DFT results

At the DFT-LDA level, a sheet of BiSbSe3 shows an IP of 5.67 eV.
At the HSE06@PBE level, the (110) surface of SnGeO4 (I41md) (7.0 Å film) shows an IP of 9.26 eV.
According to GGA-PBE, a (112̄0)-oriented surface of Ga₂GeTe (R3m) (8.3 Å film) has an IP of 4.58 eV.
According to PET-OMAD-S (machine-learned potential), a neutral Si-site vacancy (next to 4 Ge, 1 Mo, 1 Si and 4 W) in W₂MoGe₂Si₄ (Imm2) (27-atom cell, from the pure elements) has a defect formation energy of 1.89 eV.
At the GGA-PBEsol level, a neutral Ge vacancy (site 2 of 2) in Sn3CGe2 (P3m1) (24-atom cell) shows a mean density of states in a window of roughly ±0.4 eV centred on E_F of 0.314 states/eV per atom.
According to PW91, a Br-for-S substitution in a sheet of Ta₄SeS (1 in 4) has a theoretical occupied-unoccupied gap of 0.000 eV.
At the GGA-PBEsol level, a neutral In vacancy (next to 3 As and 1 Sb) in In2GaAsSb2 (Pmn21) (24-atom cell) shows a theoretical occupied-unoccupied gap of 0.000 eV.
When MoTe2 (P63/mmc) is measured, the smallest direct gap is 1.06 eV (roughly, as the A exciton's energy, at an unstated temperature, by spectroscopic ellipsometry, on exfoliated multilayer flakes). According to HSE06@PBE, a two-dimensional (2D) nanosheet of 2H-MoTe₂ (P6₃/mmc) (1 layer) has a theoretical minimum direct band gap of 1.573 eV.